Simulation summary

According to rev-vdW-DF2, a Bi-for-Ge substitution in ordered Ge₀.₅Si₀.₅C (space group No. 187) (1 in 9) has a calculated maximum gap around the Fermi energy of 0.802 eV and a calculated energy of the lowest unoccupied state relative to the highest occupied state of 0.000 eV. At the vdW-DF2 level, a F-for-O substitution in Ba₂ZrTiO₆ (space group No. 225) (1 in 24) shows a calculated maximum gap around the Fermi energy of 2.450 eV and a calculated energy of the lowest unoccupied state relative to the highest occupied state of 0.000 eV. Experimentally, undoped Ba2ZrTiO6 (alloy, Pm-3m) has a band gap of 3.3 eV (diffuse reflectance). According to HSE06@PBE, Mg6CdZnO8 (space group P4/mmm) has a calculated maximum gap around the Fermi energy of 2.734 eV and a calculated energy of the lowest unoccupied state relative to the highest occupied state of 2.734 eV. According to HSE06@PBE, neutral S on the Te site in TeSO₆ (space group No. 148) (32-atom cell) has a calculated maximum gap around the Fermi energy of 1.987 eV and a calculated energy of the lowest unoccupied state relative to the highest occupied state of 1.987 eV. At the PBE0 level, a neutral O monovacancy (site 3 of 8) in HfZrTi₂O₈ (space group No. 6) (24-atom cell) shows a calculated maximum gap around the Fermi energy of 3.266 eV and a calculated energy of the lowest unoccupied state relative to the highest occupied state of 2.312 eV. At the DFT-HSE06 level, a Pb-for-Bi substitution in BiFe₂AlO₆ (space group No. 146) (1 in 4) shows a calculated maximum gap around the Fermi energy of 2.099 eV, a calculated energy of the lowest unoccupied state relative to the highest occupied state of 2.099 eV, a net spin magnetisation per cell of 3 Bohr magnetons and a largest local magnetic moment (spin contribution) of 3.953 Bohr magnetons. At the HSE06@PBE level, Sn₃S₅Se (space group No. 156) (remark: doubtful: the k-points may have missed a band edge, or a crossing of bands) shows a calculated maximum gap around the Fermi energy of 1.486 eV and a calculated energy of the lowest unoccupied state relative to the highest occupied state of 1.486 eV. At the DFT-r2SCAN level, an In-for-Hg substitution (next to 4 S) in Cd₃Hg₂S₄Se (space group No. 160) (12.5% In) shows a calculated maximum gap around the Fermi energy of 0.314 eV and a calculated energy of the lowest unoccupied state relative to the highest occupied state of 0.000 eV. At the HSE06@PBE level, a F-for-O substitution in scheelite-type CaSeO₄ (1 in 16) shows a calculated maximum gap around the Fermi energy of 3.053 eV, a calculated energy of the lowest unoccupied state relative to the highest occupied state of 1.818 eV, a net spin magnetisation per cell of 1 Bohr magnetons and a largest local magnetic moment (spin contribution) of 0.159 Bohr magnetons. According to PBE0, a neutral O monovacancy (next to 3 Mg and 1 Sn) in SnMgO₂ (space group No. 11) (32-atom cell) (remark: doubtful) has a calculated maximum gap around the Fermi energy of 1.719 eV. According to DFT-HSE06, thorianite (ThO₂) has a calculated maximum gap around the Fermi energy of 6.117 eV and a calculated energy of the lowest unoccupied state relative to the highest occupied state of 6.117 eV. Experiment gives it a band gap of 5.4 eV (fluorite (cubic), single crystal, spectroscopic ellipsometry). At the r²SCAN+D3(BJ) level, Se (space group P3121) shows a calculated maximum gap around the Fermi energy of 0.639 eV and a calculated energy of the lowest unoccupied state relative to the highest occupied state of 0.639 eV. Measurements on it find a band gap of 1.75 eV (hexagonal, approximate value, optical). According to PBE0, ScInAl₂S₆ (space group No. 146) has a calculated maximum gap around the Fermi energy of 3.852 eV and a calculated energy of the lowest unoccupied state relative to the highest occupied state of 3.852 eV. At the DFT-PBEsol level, an I-for-Br substitution in Na₆O₂BrCl (space group No. 225) (1 in 4) shows a calculated maximum gap around the Fermi energy of 2.002 eV and a calculated energy of the lowest unoccupied state relative to the highest occupied state of 2.002 eV. At the DFT-r2SCAN level, a neutral Li interstitial in 2H-SiC (36-atom cell) shows a calculated maximum gap around the Fermi energy of 2.567 eV and a calculated energy of the lowest unoccupied state relative to the highest occupied state of 0.000 eV. Experimentally, undoped SiC (2H, P63mc) has a band gap of 3.2 eV. According to DFT-HSE06, N substituting for O in rutile HfO2 (space group P42/mnm) (1 in 16) (remark: doubtful) has a calculated maximum gap around the Fermi energy of 2.675 eV. In the lab, undoped HfO2 (phase not stated) shows a band gap of 5.8 eV (approximate).